| Compound | Symmetry | System | experiment | Method | Remark | Result |
|---|---|---|---|---|---|---|
| orthorhombic Ti2WNbRu4 | Pmmm | - | - | r2SCAN | - | energy of formation -0.42 eV per atom |
| rhombohedral WCo | R-3m | - | - | PBEsol | - | net moment 0.22 μB per atom |
| rhombohedral ordered In0.5Al1.5O3 | R3 | - | - | PBE | - | hole mass (harmonic mean over directions) 2.181 m_e |
| trigonal NaCaLaBr6 | P312 | - | - | PBEsol | - | volume 32.9 Å³ per atom |
| C54-titanium disilicide | - | external pressure of 8 GPa | TiSi2 (Fddd) at ambient pressure: volume = 14.14 Å³/atom (diffraction) | SevenNet-l3i5 (machine-learned potential) | - | volume 13.5 Å³ per atom |
| TiP-type zirconium monoarsenide | P63/mmc | - | - | PBEsol | - | bulk modulus 130 GPa |
| Na2AuScF6 | Fm-3m | - | - | PBE | doubtful: it includes the strain energy of another functional's geometry | energy of formation -2.52 eV per atom |
| cubic lead hafnate | - | - | PbHfO3 (perovskite, Pbam): band gap = 3.4 eV (optical measurement) | r2SCAN | - | calculated smallest direct gap 2.940 eV |
| monoclinic AsGaSc2N4 | Pm | - | - | PBEsol | - | calculated band gap 1.21 eV |
| orthorhombic Sn8SiC | Imm2 | - | - | PBE | - | volume 30.3 Å³ per atom |
| monoclinic ordered Hf0.5Ti0.5Te2 | Pc | - | - | PET-MAD-S 1.6 (machine-learned potential) | - | shear modulus (Hill average) 25.31 GPa; Young's modulus (Hill average) 67.01 GPa; Poisson's ratio (Hill average) 0.324; longitudinal speed of sound in a polycrystal 3.630 km/s; transverse speed of sound in a polycrystal 1.854 km/s; elastic Debye temperature 204.4 K |
| tetragonal In2O3 (indium oxide) | P-4m2 | lattice fixed to that of Gd2O3 | - | r2SCAN | - | density of states within about 0.2 eV of the Fermi level 0.163 states/eV per atom |
| PdCoSi4 | P4/mmm | +2.25% biaxial strain in the (001) plane | - | r2SCAN | without LO-TO splitting | top optical phonon 404 cm⁻¹ |
| monoclinic MnHg2Te3 | Cm | shear strain of +3% between the [010] and [001] directions | - | optB86b-vdW+U | - | net moment 0.00 μB per atom |
| 3R-tungsten disulfide | R3m | - | optical gap = 2.07 eV (3R) | GW (G0W0 from PBE) | - | calculated band gap 1.30 eV |
| monoclinic Ti2MoFe | P2/m | - | - | EAM (force field) | doubtful: it relaxed to a cell whose proportions differ from the given one's by over 8% | volume 15.4 Å³ per atom |
| trigonal IrCoPdSi6 | P3m1 | external pressure of 4.5 GPa | - | PET-MAD-S 1.6 (machine-learned potential) | - | volume 14.1 Å³ per atom |
| PtS2 (platinum disulfide) | - | two-dimensional crystal, lattice fixed to that of PtSe2 | - | PBE | - | mean distance to the nearest neighbour 2.444 Å; height between the outermost atoms 2.277 Å; mean distance from the S site to its 3 nearest neighbours 2.444 Å |
| monoclinic ordered In0.375Ga0.625N | Pm | - | - | PBEsol | - | volume 12.8 Å³ per atom |
| Sn2STe | R-3m | - | - | LDA | - | bulk modulus 56 GPa |
| monoclinic ZnTa2O6 (zinc tantalate) | C2/m | external pressure of 15 GPa | ZnTa2O6 (Pbcn) at ambient pressure: band gap = 4.36 eV | PBE0@PBE | - | calculated smallest direct gap 6.327 eV |
| InSbTe3 | - | two-dimensional crystal, under an in-plane biaxial strain of +3.2% | - | PBEsol | - | mean distance to the nearest neighbour 2.980 Å; height between the outermost atoms 6.806 Å; shortest distance from Te to its first shell of neighbours 2.887 Å; longest distance from Te to its first shell of neighbours 3.157 Å |
| hexagonal BaS (barium sulfide) | P63/mmc | wurtzite starting geometry | BaS (Fm-3m): volume = 32.58 Å³/atom (diffraction) | PBEsol | - | volume 38.6 Å³ per atom |
| orthorhombic SiWO5 | Amm2 | - | - | MACE-MPA-0 (machine-learned potential) | - | lowest optical phonon at the zone centre (negative if imaginary) -130.5 cm⁻¹ |